Calculated properties

We ran DFT (r2SCAN) on K4Pt2B in I4/mmm and found that its theoretical density is 3.17 g/cm³, its E_coh is 3.19 eV/atom and its density of states at the Fermi level is 0.40 per eV per atom.

When the (001) TlHf2ZrS6 surface in Cm (another cut) is calculated with DFT (r2SCAN), the γ_surf is 0.14 J/m².

We ran HSE06+D3 on ZrNF in Pmmn and found that its calculated minimum direct band gap is 3.26 eV, its theoretical density is 5.55 g/cm³ and its E_compound − E_competing phases is 86 meV per atom.

We ran DFT (PBE) on the Si–CH2–Si dimer capped with H2N on the left and H on the right and strained by +2% and found that its strain and steric energy penalty is 0.14 eV per dimer and its ionization energy is 3.92 eV.

When interstitial H in Ni3Sn-type LaAl3 in P63/mmc is calculated with DFT (r2SCAN), the binding energy of a single interstitial H atom is 0.15 eV, the relaxation volume of one H interstitial is -0.3 Å³ and the change in total magnetization of the cell upon insertion of one H atom is 0.00 μB.

When orthorhombic NiGe in Pnma is calculated with DFT (r2SCAN), the enthalpy of formation is -0.26 eV/atom.

We ran DFT (r2SCAN) on Ni2GaSb2 in P-3m1 and found that its modulus of elasticity in shear is 14 GPa and its elastic modulus is 38 GPa.

We ran DFT (r2SCAN) on ZrAgAu in I4mm and found that its enthalpy of formation is -0.36 eV/atom.

We ran DFT (r2SCAN) on SrIF in R-3m and found that its ε_elec from r2SCAN is 2.96.

When the (210) CsPt2 surface in Fd-3m is calculated with DFT (PBE), the γ_surf is 0.16 J/m².

We ran VASP (PBEsol with hybrid band edges) on CuBr with 30% CuI, doped with 10^15 cm⁻³ Li, grown at 290 °C with anion share 1 and found that its log10 hole carrier concentration (cm-3) is 17.69 and its compensating charge density (log10 of the value in cm⁻³) is 18.69.

When the (111) surface of PaPt in Pm-3m is calculated with DFT (PBE), the γ_surf is 1.20 J/m².

When the (211) L12 YIn3 surface is calculated with DFT (PBE), the γ_surf is 0.76 J/m².

We ran DFT (r2SCAN) on γ-AgI and found that its theoretical density is 5.48 g/cm³, its E_compound − E_competing phases is -81 meV per atom and its E_coh is 2.37 eV/atom. In experiments on it, the density is 5.68 g/cm³ (miersite, zincblende). In experiments on AgI (phase not stated), the cohesive energy is 108.5 kcal/mol (298 K).

We ran our DFT code (PBEsol) on Si: silicon with 1 C and 2 N added, and 1 Si removed, structure 4c6c17 and found that its energy change from the start is -3.33 eV.

When rock-salt SrPo is calculated with r²SCAN+rVV10, the atomic volume is 39.5 Å^3/atom. In the lab, it shows a volume of 39.23 Å³/atom (diffraction).